Task: estimate the r2SCAN+rVV10 result for a 2D form of iron nickel selenide FeNiSe₄ (C2/m) (layer number N = 1).
Answer: density of electronic states g(E) within roughly 0.2 eV on either side of the Fermi level 0.343 states/eV per atom, degree of spin polarisation around EF -58.93 % and maximum local spin moment 1.982 μ_B

Q: What does r²SCAN give for the (100) surface of UAsS (I4/mmm) (7.6 Å film)?
A: The calculated VBM–CBM gap is 0.00 eV.
As measured, bulk UAsS (P4/nmm) has a band gap of 0 eV (a metal, no gap).

Task: estimate the r²SCAN result for the (001) facet of samarium scandium silicide SmScSi (I4/mmm) (film thickness 7.8 Å).
Answer: calculated VBM–CBM gap 0.00 eV

Q: What does r²SCAN give for the ruthenium silicide Ru₅Si₃ (Pbam)?
A: The cell length a is 5.240 angstrom, the lattice parameter b is 9.793 angstrom and the c-axis lattice parameter is 4.022 angstrom.

Q: What does MACE-MPA-0 (machine-learned potential) give for CoNiCu (P4mm)?
A: The incompressibility is 183 GPa.

Task: estimate the PET-OMat-S (machine-learned potential) result for a neutral V_In center (site 2 of 4) in In₄Ga₃As₂Sb₅ (P1) (vs. pure elements, 28 atoms/cell).
Answer: formation enthalpy 0.11 eV

Task: estimate the HSE06 result for BaSrZn₆In intermetallic (P3m1).
Answer: calculated VBM–CBM gap 0.00 eV

Q: What does HSE06 give for an As_S center (site 4 of 5) in Cd₄Hg₃S₅Se₂ (Cm) (1 of 15 replaced) (remark: doubtful: it includes the strain energy of another functional's geometry)?
A: The ΔE_sub is 1.77 eV.

Task: estimate the optPBE-vdW result for MgScPd₄Ga₂ intermetallic (R-3m).
Answer: density of electronic states g(E) within roughly 0.2 eV on either side of the Fermi level 0.415 states/eV per atom

Q: What does r²SCAN give for the titanium tin sulfide TiSn₃S₈ (P2/m)?
A: The directionally averaged hole effective mass (harmonic mean) is 1.045 m0.

Q: What does OFR2 give for a Sb_In center in L12 Pt₃In (1 of 8 replaced)?
A: The density of electronic states g(E) within roughly 0.4 eV on either side of the Fermi level is 0.640 states/eV per atom.

Task: estimate the HSE06 result for the magnesium niobium carbide MgNb₂C (Cm).
Answer: calculated VBM–CBM gap 0.00 eV